Computed values

Calculations on Sn3Sb4 in P63/m (at 4.5 GPa) with r2SCAN+rVV10 yield an average volume per atom of 25.4 Å^3/atom.
Calculations on MgCuSn in F-43m with PBE+D3(BJ) yield an average volume per atom of 19.9 Å^3/atom. Measurements on it find a volume of 20.09 Å³/atom (diffraction).
With LDA, we obtain for trigonal Pb₃SiC₂ in No. 156 an average volume per atom of 20.0 Å^3/atom.
Calculations on zinc-blende GaSb in F-43m with PBE yield an average volume per atom of 29.9 Å^3/atom.
Calculations on hexagonal AlBNP in No. 187 (biaxial ε_∥ = +0.75%, (0001) plane) with PBE+D3(BJ) yield an average volume per atom of 14.2 Å^3/atom.
Calculations on orthorhombic ordered Sn₀.₂₅Si₀.₇₅O₂ in No. 65 (ordered Cmmm structure) with rigid-ion Morse (force field) yield an average volume per atom of 9.2 Å^3/atom.
With PET-OMat-S (machine-learned potential), we obtain for trigonal InY₂AlN₄ in No. 156 an average volume per atom of 15.9 Å^3/atom.
With PBE, we obtain for orthorhombic HfZrTi₂N₄ in No. 47 (biaxial ε_∥ = +0.8%, (010) plane) an average volume per atom of 11.0 Å^3/atom.
With r2SCAN, we obtain for orthorhombic ZrNbW₂N₄ in No. 25 (biaxial ε_∥ = -0.5%, (001) plane) an average volume per atom of 10.6 Å^3/atom.
Calculations on Hf2ZrNbO8 in Pmm2 (-2.4% biaxial strain in the (010) plane) with LDA yield an average volume per atom of 10.1 Å^3/atom.
With optB86b-vdW, we obtain for MoSi2-type Hf2Cu in I4/mmm an average volume per atom of 18.4 Å^3/atom. Experimentally, Hf2Cu (I4/mmm) has a volume of 18.64 Å³/atom (diffraction).
With SevenNet-0 (machine-learned potential), we obtain for tetragonal Nd₂CuO₄ in No. 139 an average volume per atom of 13.1 Å^3/atom. Experiment gives Nd2CuO4 (I4/mmm) a volume of 13.57 Å³/atom (293 K, diffraction).
Calculations on tetragonal CuMnAs in P4/nmm (+3% biaxial strain in the (001) plane) with MACE-MPA-0 (machine-learned potential) yield an average volume per atom of 15.2 Å^3/atom.
With LDA, we obtain for Ge2Bi2Te5 in R3m an average volume per atom of 30.3 Å^3/atom.
With LDA, we obtain for orthorhombic SnSi₂CGe₂ in No. 44 (+2.4% uniaxial deformation along [010]) an average volume per atom of 18.8 Å^3/atom.
With PBEsol, we obtain for rhombohedral In₂Al₃As₃Sb₂ in No. 160 an average volume per atom of 27.4 Å^3/atom.
Calculations on tetragonal TaFePtNi in No. 99 with PBE yield an average volume per atom of 14.2 Å^3/atom.
With PBEsol, we obtain for TaNb3Se8 in P2/m (+0.5% biaxial strain in the (100) plane) an average volume per atom of 21.4 Å^3/atom.
Calculations on Ga8Te2Se3S3 in P3m1 with PBEsol+D3(BJ) yield an average volume per atom of 23.3 Å^3/atom.
Calculations on rutile SnO₂ (biaxial ε_∥ = +2%, (001) plane) with LDA yield an average volume per atom of 12.2 Å^3/atom. Experiment gives unstrained SnO2 (P42/mnm) a volume of 11.92 Å³/atom (diffraction).
With r2SCAN+rVV10, we obtain for SnMgSe2 in P-6m2 an average volume per atom of 32.7 Å^3/atom.
Calculations on trigonal ordered WS₁.₅Te₀.₅ in No. 156 with SevenNet-l3i5+D3(BJ) (machine-learned potential) yield an average volume per atom of 19.1 Å^3/atom.
With PET-OMAD-S (machine-learned potential), we obtain for trigonal HfWCN in No. 156 (+0.5% uniaxial deformation along [0001]) an average volume per atom of 11.1 Å^3/atom.
Calculations on cubic Ac₂ZnGe in No. 225 with r2SCAN yield an average volume per atom of 29.6 Å^3/atom.